compound	space group	system	measured	theory	remark	result
HfGe2O6	P42/mnm, #136	-	-	HSE06 hybrid DFT	-	calculated Eg (direct) 4.46 eV; calculated band gap with SOC 4.46 eV; ρ 7.47 g/cm3; energy above the lowest-energy combination of other phases 102 meV/atom
α-dicesium molybdate	Pnma, #62	-	volume 23.15 Å³/atom (diffraction)	r2SCAN+rVV10	-	atomic volume 22.3 Å3/atom
orthorhombic MoRuP	-	-	-	r2SCAN meta-GGA	-	net magnetization 0.00 Bohr magnetons per atom
Hf6N	P-31m, #162	-	-	r2SCAN meta-GGA	-	E_form -0.60 eV per atom
Sc11CrW12O48	P2/m, #10	-	-	r2SCAN+U	-	atomic volume 11.6 Å3/atom
PdSnS	P213, #198	-	-	r2SCAN+rVV10	-	net magnetization 0.00 Bohr magnetons per atom
Zr5GaSn3	P63/mcm, #193	-	-	DFT (PBEsol)	-	E_form -0.73 eV per atom
Cs3Te2S	C2/m	-	-	r2SCAN+rVV10	-	modulus of rigidity (G) 4 GPa; Young's modulus 9 GPa
Ti3GeO8	P2/m	(201) surface	-	r2SCAN meta-GGA	-	γ_surf 0.71 J/m^2
CaCu	Pnma, #62	-	-	r2SCAN+rVV10	-	atomic volume 23.2 Å3/atom
La2Al17	R-3m	-	-	r2SCAN+rVV10	-	net magnetization 0.00 Bohr magnetons per atom
Al5Ge (1 5 1) surface	Cmmm, #65	-	-	DFT (PBEsol)	-	work function φ 4.22 eV
W7MoSe16	P-6m2, #187	-	-	a fit to the RPA's screening (on r2SCAN's bands)	-	screening wave vector 1.34 Å⁻¹
SmGaSb2	C2221	-	-	r2SCAN+rVV10	-	modulus of rigidity (G) 40 GPa; Young's modulus 101 GPa
Co13Pt2	P-1, #2	-	-	r2SCAN meta-GGA	-	net magnetization 1.76 Bohr magnetons per atom
cubic barium cerium oxide	-	-	BaCeO3 (perovskite, Pnma): band gap 3.2 eV	HSE06 hybrid DFT	-	calculated Eg (direct) 4.52 eV
Cu2BeSiSe4	I-42m, #121	-	-	r2SCAN meta-GGA	-	minimum site-exchange energy of two unlike atoms 0.05 eV
LaInS3	Pnma	-	-	r2SCAN meta-GGA	-	modulus of rigidity (G) 39 GPa; Young's modulus 100 GPa
GaAlAsP	R3m, #160	-	-	an optimally tuned hybrid with spin-orbit coupling	-	calculated band-gap energy 2.26 eV
Gd4Mo4O11	Pbam, #55	-	-	r2SCAN meta-GGA	the magnetic order is undecided	net magnetization 0.00 Bohr magnetons per atom
Tc2FeSn3	Cmmm	-	-	r2SCAN meta-GGA	-	largest site-resolved magnetic moment 2.93 μB; magnetisation μ0M 0.00 T; magnitude of the spin polarization at the Fermi level 0.00 %; magnetic energy difference ΔE = E_other − EFM (lowest-energy other order) -20 meV per magnetic atom
V4GaN2 (0 2 1) surface	Cmcm, #63	-	-	r2SCAN meta-GGA	-	γ_surf 2.13 J/m^2
Ag2RuBr6	R-3	-	-	r2SCAN+rVV10	-	E_form -0.40 eV per atom
Ti2C	Fd-3m	(100) surface	-	the study of a molecule's splitting in DFT (RPBE, on a path from the gas that only a learned potential relaxed)	on (100)	activation barrier Ea for dissociating gaseous H2 on the surface, calculated with the RPBE functional 0.00 eV